Calculated properties

HSE run on Na₂SO₄ (I4̄2m, #121) finished: V/N = 16.2 Å3/atom [measured: Na2SO4 (Cmcm): volume 12.57 Å³/atom (diffraction)]
r²SCAN run on Gd3Pd2 (P4/mbm) finished: V/N = 24.6 Å3/atom
r²SCAN run on WRu₂B (tungsten ruthenium boride) (Cmcm, #63) finished: V/N = 12.1 Å3/atom
GGA-PBE run on Be₂B₃ (beryllium boride) (I4̄, #82) finished: V/N = 6.9 Å3/atom
GGA-PBE run on CaFe₂O₄ (calcium iron oxide) (I4₁/amd, #141) finished: V/N = 12.3 Å3/atom
r2SCAN+rVV10 run on MnSb₂Te₄ (R3̄m, #166) finished: V/N = 30.5 Å3/atom
r²SCAN run on Mn₃GaN₃ (manganese gallium nitride) (Cm, #8) finished: V/N = 11.5 Å3/atom
HSE run on In2AlP3 (I-4m2) finished: V/N = 23.8 Å3/atom
r2SCAN+rVV10 run on CsCl-type OsSi finished: V/N = 12.6 Å3/atom [measured: OsSi (P213): volume 13.22 Å³/atom (diffraction)]
r²SCAN run on CsLiF₂ (cesium lithium fluoride) (C2/c, #15) finished: V/N = 17.8 Å3/atom [measured: volume 17.88 Å³/atom (diffraction)]
GGA-PBE run on RbGd₂CuO₅ (rubidium gadolinium copper oxide) (P4/mbm, #127) finished: V/N = 14.0 Å3/atom
r²SCAN run on Ag3Sb (I-43m) finished: V/N = 19.7 Å3/atom [measured: Ag3Sb (Pmm2): volume 18.69 Å³/atom (diffraction)]
r²SCAN run on NaBiHf2O6 (Pmc21) finished: V/N = 13.0 Å3/atom
r²SCAN run on Pd-Bi compound Pd₃Bi₂ (P6̄m2, #187) finished: V/N = 20.9 Å3/atom
r²SCAN run on LiMgCo2H6 (P4/mmm), no spin finished: V/N = 6.7 Å3/atom
r2SCAN+rVV10 run on Cs₂NaAlF₆ (cesium sodium aluminum fluoride) (Fm3̄m, #225) finished: V/N = 15.5 Å3/atom [measured: Cs2NaAlF6 (R-3m): volume 16.42 Å³/atom (diffraction)]
r2SCAN+U run on VClF (I41md) finished: V/N = 18.6 Å3/atom
r²SCAN run on Ho-Tl compound Ho₅Tl₃ (I4/mcm, #140) finished: V/N = 27.8 Å3/atom
r²SCAN run on CaAuPb (Pnma) finished: V/N = 25.3 Å3/atom
r2SCAN+rVV10 run on As2O3 (R3m) finished: V/N = 17.9 Å3/atom [measured: As2O3 (P21/c): volume 15.30 Å³/atom (diffraction)]
r2SCAN+rVV10 run on Na₂BeSi₃ (sodium beryllium silicide) (Pmma, #51) finished: V/N = 20.1 Å3/atom
r²SCAN run on Cd₂Co₃O₈ (cadmium cobalt oxide) (R3̄m, #166) finished: V/N = 10.9 Å3/atom
GGA-PBE run on Cr3S4-type Co₃Se₄ finished: V/N = 16.3 Å3/atom [measured: volume 16.29 Å³/atom (diffraction)]
r2SCAN+U run on MnOF (Pmn2₁, #31) finished: V/N = 11.0 Å3/atom
r2SCAN+rVV10 run on Fe₄Se₃Br₂ (P4, #75) finished: V/N = 23.4 Å3/atom
r²SCAN run on CeNi₂B₂N (I4/mmm, #139) finished: V/N = 10.8 Å3/atom
r²SCAN run on TlAuF₄ (thallium gold fluoride) (P4/mbm, #127) finished: V/N = 18.4 Å3/atom
r²SCAN run on Mg2Ag3 (C2/m) finished: V/N = 18.0 Å3/atom
r²SCAN run on ScFeH₃ (scandium iron hydride) (Pm3̄m, #221) finished: V/N = 7.6 Å3/atom
r2SCAN+D4 run on Si₂H₆Te (P1̄, #2) finished: V/N = 15.7 Å3/atom
r2SCAN+rVV10 run on monoclinic Cs₂CdI₄ (P2₁/m, #11) finished: V/N = 47.4 Å3/atom [measured: volume 48.51 Å³/atom (diffraction)]
r2SCAN+U run on Li₄NiSbO₆ (C2, #5) finished: V/N = 9.0 Å3/atom